{"compound": "AlZnCl₄", "space_group": "No. 147", "method": "HSE06", "computed least direct gap [eV]": 4.60}
{"compound": "A-type Y₂O₃", "method": "HSE06", "computed least direct gap [eV]": 6.10, "lab value": "Y2O3 (cubic, Ia-3): band gap 5.6 eV"}
{"compound": "BiAgSBr₂", "space_group": "No. 63", "method": "HSE06", "computed least direct gap [eV]": 1.34}
{"compound": "Pb₂CaSrS₄", "space_group": "No. 99", "method": "r2SCAN", "computed least direct gap [eV]": 1.56}
{"compound": "TeO₂", "space_group": "No. 14", "method": "HSE06", "computed least direct gap [eV]": 3.34, "computed band gap with spin-orbit coupling [eV]": 3.28, "lab value": "TeO2 (alpha-TeO2 (paratellurite), P41212): smallest direct gap 3.79 eV (powder, diffuse reflectance spectroscopy); TeO2 (amorphous): optical gap 3.79 eV (UV optical absorption)"}
{"compound": "PtBaH₄", "space_group": "No. 140", "method": "r²SCAN+rVV10", "computed least direct gap [eV]": 2.96}
{"compound": "BaYAgSe3", "space_group": "Cmcm", "method": "HSE06", "computed least direct gap [eV]": 2.39}
{"compound": "PbCa₂BaH₂", "space_group": "No. 164", "method": "r2SCAN", "computed least direct gap [eV]": 0.66}